Simulation summary

## Pd₃As [I4̄, #82]
B3LYP results
computed electronic band gap: 0.0 eV

## CaY₄Cu₄Zn [P4/m, #83]
r2SCAN results
modulus of elasticity in shear: 31 GPa
Young's modulus: 81 GPa

## CaPb₂MgTe₂O₁₂ [P3̄, #147]
r2SCAN+rVV10 results
magnetization M: 0.0 μB/atom

## Hg₅Zr₁₁N₇ [R3m, #160]
r2SCAN results
computed electronic band gap: 0.0 eV

## Cs₆K₂Au₅Br₃ [P4/mmm, #123]
r2SCAN+rVV10 results
formation energy: -0.9 eV/atom

## TbY₂Au₂As₄ [C2/m, #12]
r2SCAN results
mass density: 8.28 g/cm^3
energy relative to competing phases: 90 meV/atom
Fermi-level density of states: 0.23 per eV per atom

## Ti2BN [Pmma]
r2SCAN results
mass density: 4.88 g/cm^3
energy relative to competing phases: 32 meV/atom
energy of cohesion: 6.52 eV/atom
Fermi-level density of states: 0.31 per eV per atom

## Li₃₁MnPO₇Cl₁₆ [P4mm, #99]
r2SCAN results
mean atomic volume: 14 A^3/atom

## rock-salt SrO [Fm-3m], (100) surface
r2SCAN results
IP: 3.8 eV

## lanthanum dialuminide [I4₁/amd, #141]
r2SCAN results
formation energy: -0.5 eV/atom
observed: LaAl2 (Fd-3m): formation enthalpy = -36 kcal/mol (298 K)

## germanium [P2/m, #10]
r2SCAN+rVV10 results
mean atomic volume: 23 A^3/atom
observed: Ge (Fd-3m): volume = 22.64 Å³/atom (298 K, diffraction)

## Mn3TiN4 [P4/mmm]
r2SCAN results
formation energy: -0.9 eV/atom

## Mn7(As3O6)2(OH)8 [R-3]
r2SCAN+U+rVV10 results
mass density: 3.54 g/cm^3
energy relative to competing phases: 1 meV/atom

## LaNi₆Ge₄ [P6̄m2, #187], (202̄1) slab
r2SCAN results
remark: on the NiGe side of (20−21), next to La and Ni
energy barrier for H₂O dissociation from the molecularly adsorbed state (r²SCAN): 0.42 eV
DFT-r2SCAN energy of side-by-side H₂O dissociation products: -2.20 eV
energy of the H₂O dissociation transition state with the r2SCAN functional: -0.45 eV

## BiMgTaO₆ [P4̄2₁m, #113]
HSE06 results
computed minimum direct band gap: 2.01 eV

## GdCd₇Zn₈AsTe₇Se₈ [Cm, #8], (201) slab
r2SCAN+rVV10 results
γ_surf: 0.5 J m⁻²